DFT results

| compound | symmetry | case | observed | functional | remark | result |
|---|---|---|---|---|---|---|
| RuAl | P213 | on the lattice of RuSi | - | LDA | - | average distance from each atom to its closest neighbor 2.398 angstrom; average Al-site bond length (13 nearest neighbors) 2.680 angstrom |
| Sc2InC | P63/mmc | - | - | GGA-PBE | doubtful: it includes the strain energy of another functional's geometry | formation enthalpy -0.60 eV/atom |
| MgLu2O4 | I4/mmm | under 1.5 GPa pressure | - | LDA | without LO-TO splitting | highest Γ-point phonon frequency 973 cm⁻¹ |
| YTe2I2 | - | 2D slab | - | r²SCAN | - | calculated bandgap energy 1.26 eV |
| tungsten(VI) oxide (WO3) | Cmcm | (010) biaxial strain, ε_∥ = +2.4%, ε_⊥ = 0 | unstrained WO3 (P21/c): electron mass 0.9 m_e (298 K, approximate value) | GGA-PBE | - | conduction-band effective mass 0.38 mₑ |
| Mg4TiSnO8 | F-43m | [110], [001] shear strain component = +4.5% | - | r²SCAN | - | E_strain 7.102 meV per atom; shearing stress 4.646 GPa |
| wurtzite beryllium telluride | - | (0001) biaxial strain, ε_∥ = -3.6%, ε_⊥ = 0 | unstrained BeTe (zinc blende, F-43m): band gap 2.8 eV (300 K, indirect, optical reflection) | HSE06@PBE | - | calculated bandgap energy 2.48 eV |
| rock-salt hafnium carbide | Fm-3m | under biaxial strain of +1% in the (110) plane | - | PET-MAD-S 1.6 (machine-learned potential) | - | average volume per atom 12.7 Å³/atom |
| Ru2Ir2Co | R3m | - | - | GGA-PBEsol | - | length of lattice vector a 2.662 angstrom; c-axis lattice parameter 32.13 angstrom; mass density 16.31 g/cc; average distance from each atom to its closest neighbor 2.597 angstrom; shortest bond length from Co to its first coordination sphere 2.535 angstrom; longest center-to-vertex distance in the Co coordination polyhedron 2.662 angstrom |
| rutile TiO2 | P42/mnm | +0.75% biaxial strain in the (001) plane | unstrained TiO2 (P42/mnm): volume 10.40 Å³/atom (diffraction) | PET-OMat-S (machine-learned potential) | - | average volume per atom 10.8 Å³/atom |
| Ag2LiScF6 | Fm-3m | under 6 GPa pressure | - | GGA-PBE | - | length of lattice vector a 7.842 angstrom; mass density 5.257 g/cc; average distance from each atom to its closest neighbor 2.101 angstrom |
| GaAlN2 | P3m1 | -1% uniaxial strain along [0001] | - | HSE06@PBE | - | calculated smallest direct gap 4.164 eV |
| HfZr2MoN4 | C2/m | - | - | r²SCAN | - | formation enthalpy -1.63 eV/atom |
| CoPd2Ni | P2/m | - | - | EAM (force field) | - | shear modulus (VRH average) 56.21 GPa; Young's modulus (Voigt–Reuss–Hill average) 152.2 GPa; Voigt-Reuss-Hill Poisson ratio ν_VRH 0.353; longitudinal wave velocity of the polycrystalline aggregate 4.886 km s⁻¹; transverse sound velocity v_t of the polycrystalline aggregate 2.326 km s⁻¹; Θ_D (elastic) 329.6 K |
| Cu2InGaO4 | P-3m1 | uniaxial ε_[0001] = +1.5%, ε_⊥ = 0 | - | HSE06+D3(BJ) | - | calculated smallest direct gap 2.867 eV |
| copper(I) chloride (CuCl) | Fm-3m | - | - | revPBE | - | stiffness matrix element C11 42.04 GPa; stiffness matrix element C12 50.71 GPa; stiffness matrix element C44 10.21 GPa |
| 4H-silicon carbide | - | [1-100] axis strained uniaxially by +1.6% | unstrained SiC (R3m): volume 10.33 Å³/atom (diffraction) | GFN1-xTB (tight binding) | - | average volume per atom 11.4 Å³/atom |
| Pb2Sb2Te5 | Cm | - | - | SevenNet-l3i5 (machine-learned potential) | - | average volume per atom 36.3 Å³/atom |
| ordered InSe0.5S0.5 | - | 2D slab | - | GGA-PBE | doubtful | electron affinity (EA) 4.91 eV |
| Zr5TaC4 | P3m1 | under 3 GPa pressure | - | GGA-PBE | - | near-Fermi-level density of states (DOS, window half-width ≈ 0.2 eV) 0.523 states/eV per atom |
| akimotoite (magnesium metasilicate) | R-3 | - | - | GGA-PBEsol | - | conduction-band effective mass 0.39 mₑ |
| ferroelectric lithium tantalate | - | under biaxial strain of -2.4% in the (11-20) plane | - | GGA-PBEsol | - | E_strain 12.59 meV per atom; mean in-plane stress σ_∥ (positive = tensile) -7.838 GPa |
| GaAlO3 | R3m | - | GaAlO3 (alloy, R-3c): band gap 6.45 eV (film, XPS energy-loss onset) | HSE | - | calculated bandgap energy 4.52 eV |
| Ni2AgCuSn4 | P2/m | - | - | SevenNet-l3i5 (machine-learned potential) | - | average volume per atom 19.4 Å³/atom |
| YSc2In2N5 | I4/mmm | - | - | GGA-PBE | - | calculated bandgap energy 0.38 eV |
| cubic hafnia | Fm-3m | - | HfO2 (monoclinic, P21/c): formation enthalpy -1144.7 kJ/mol (298 K) | GGA-PBE | doubtful: it includes the strain energy of another functional's geometry | formation enthalpy -3.54 eV/atom |
| ordered CdSe0.5Te0.5 | R3m | - | - | GGA-PBE | without LO-TO splitting | highest Γ-point phonon frequency 163 cm⁻¹ |
| RbSnF3 | Pm-3m | - | - | GGA-PBEsol | doubtful | lowest optical-branch frequency at the BZ center (negative for an imaginary mode) -187.5 cm⁻¹; direction-averaged optical dielectric constant 3.977; n_∞ (orientational average) 1.994 |
| ScAlGa2N4 | R3m | +1.6% biaxial strain in the (0001) plane, other dimensions held | - | GGA-PBE | - | static dielectric constant κ 86.6 |
| CdMnS2 | C2/m | - | - | LDA | - | largest single-site spin moment (m_max) 4.545 Bohr magnetons |
| Ga2AlAs3 | Imm2 | under biaxial strain of -1% in the (001) plane | - | PBE0@PBE | - | calculated bandgap energy 2.39 eV |
| Ni2GeSi | Pmc21 | - | - | PET-OMat-S (machine-learned potential) | without LO-TO splitting | highest Γ-point phonon frequency 363 cm⁻¹ |